Computed values

compound	symmetry	system	measured	method	remark	result
delafossite InAgO2	R-3m, rhombohedral	-3% uniaxial strain along [11-20]	unstrained InAgO2 (3-layer polytype, R-3m): highest zone-centre phonon = 614 cm⁻¹ (powder, Raman)	PET-OMat-S+D3(BJ) (machine-learned potential)	without LO-TO splitting	highest-frequency Γ mode without LO–TO splitting 587 1/cm
KMgZnBO3Br2	R3	-	-	PBEsol	-	mean high-frequency relative permittivity 2.563; mean long-wavelength refractive index 1.601; double refraction (n_e − n_o) 0.017
GaZnRh4Sc2	P4/mmm, tetragonal	-	-	MACE-MPA-0 (machine-learned potential)	-	G_VRH 71.03 GPa; VRH Young's modulus 186.2 GPa; C11 270.2 GPa; C12 93.37 GPa; C13 129.3 GPa; C33 233.4 GPa
CoFeTiSi	F-43m, cubic	+1.5% biaxial strain in the (001) plane, other dimensions held	-	r2SCAN	-	minimum optical phonon frequency ω_min at the Γ point (imaginary modes negative) 237.5 1/cm
Sc2Ge	P4/nmm, tetragonal	-	-	r2SCAN	-	electron-phonon resistivity at 300 K 62.5 uOhm cm
GaZnPdCu	F-43m, cubic	-	-	WC	-	density of states N(E) averaged over approximately E_F ± 0.2 eV 0.281 states/eV per atom; average v_F 11.52 10⁵ m/s
Ti3C2	C2/m	-	-	HISS+SOC	-	density of states N(E) averaged over approximately E_F ± 0.2 eV 0.316 states/eV per atom
ZnCrF6	R-3	-2.4% uniaxial strain along [0001]	-	HISS	without LO-TO splitting	highest-frequency Γ mode without LO–TO splitting 700 1/cm